Fe13Pt3 (Amm2), (011) surface; DFT-r2SCAN; surface energy per unit area 2.3 J/m2
In2SnS (I-42d, tetragonal); DFT-HSE06; E_f -0.3 eV atom⁻¹
GaSiO3 (I4_1/a, tetragonal); DFT-HSE06; calculated bandgap energy 4.4 eV
V5SiB2 T2 phase; derived from r²SCAN and from the RPA on formation and cohesion (on r²SCAN's orbitals); abs(ΔEf(RPA) − ΔEf(DFT)) 0.067 eV atom⁻¹
Ga2AlN3 (Imm2); derived from r²SCAN and from AFQMC on cohesion (with the RPA's size correction); E_coh/V (AFQMC) 0.4518 eV/Å³
NaInO (Cmcm, orthorhombic); DFT-r2SCAN; E_f -1.3 eV atom⁻¹
Ni4Ta2O9 (P-3c1, trigonal); DFT-r2SCAN; G 75 GPa; Young's modulus E 200 GPa
Sc4Ir7Ge6 (Im-3m); DFT-r2SCAN; D_calc 12.05 g/cm3; decomposition energy (negative if stable) -109 meV per atom; cohesive energy per atom 6.18 eV atom⁻¹; density of states at the Fermi level 0.38 per eV per atom
CaAl2O4 (P2_1/m, monoclinic); DFT-r2SCAN; calculated bandgap energy 5.7 eV
SrPd3Zn2 (P6/mmm, hexagonal); DFT-r2SCAN; D_calc 8.16 g/cm3; decomposition energy (negative if stable) -35 meV per atom; cohesive energy per atom 3.52 eV atom⁻¹; density of states at the Fermi level 0.27 per eV per atom
Na2BO2(OH) (Pnma, orthorhombic); DFT-r2SCAN; magnetization M 0.0 μB per atom
NaTiF4 (Pbcn, orthorhombic); r²SCAN+U+rVV10; G 24 GPa; Young's modulus E 63 GPa
chalcopyrite MgGeP2; DFT (LDA); D_calc 3.08 g/cm3; decomposition energy (negative if stable) 33 meV per atom [experiment: MgGeP2 (sphalerite, F-43m): density 2.92 g/cm³ (298 K, X-ray)]
BaPt2S3 (P4_12_12, tetragonal); the RPA on a reaction (on r²SCAN's orbitals); reaction energy ΔE for decomposition releasing solid S in the random-phase approximation 0.86 eV per S atom
KNa2YBr6 (R3); r²SCAN+rVV10; D_calc 3.37 g/cm3; decomposition energy (negative if stable) 26 meV per atom; cohesive energy per atom 3.61 eV atom⁻¹
fresnoite-type Ba2VSi2O8; DFT-HSE06; calculated bandgap energy 4.1 eV
Mg4Mo2O9 (C2/c, monoclinic); r²SCAN+DMFT at 600 K; magnetic-ion PDOS normalized to the total DOS at the poorer DMFT gap edge (0 when the gap is absent or determined by a wide band) 72 %
wolframite-type MgWO4 (P2/c, monoclinic); DFT-HSE06; calculated minimum direct band gap 4.94 eV [experiment: band gap 4.06 eV (wolframite, direct, optical absorption)]
BaSrSiS4 (P2_1/m, monoclinic); the RPA on formation and cohesion (on r²SCAN's orbitals); cohesive energy in the random-phase approximation 4.57 eV atom⁻¹; RPA-calculated E_form -1.89 eV atom⁻¹
LiTaO2 (P6_3/mmc, hexagonal); a fit to the RPA's screening (on r²SCAN's bands); range-separation parameter μ 1.43 Å⁻¹
Tl2B2Se7 (C2/c, monoclinic); G₀W₀@r²SCAN; calculated difference between the direct and fundamental G0W0 band gaps without excitonic effects 0.09 eV
BaTe2O6 (Cmcm, orthorhombic); r²SCAN+rVV10; bulk modulus 93 GPa [experiment: bulk modulus 88 GPa (synchrotron X-ray diffraction in a diamond-anvil cell)]
CdSb2O6 (P-31m); DFT-HSE06; calculated minimum direct band gap 3.84 eV
Fe6Zn (R-3m, rhombohedral), double counting: fixed, bands: pbesol, kelvin: 600; PBEsol+DMFT at 600 K with a fixed double counting; magnetic-ion PDOS normalized to the total DOS at the poorer DMFT gap edge (0 when the gap is absent or determined by a wide band) 0.00 %; average long-lived magnetic moment of the Fe atoms from DMFT 1.80 μ_B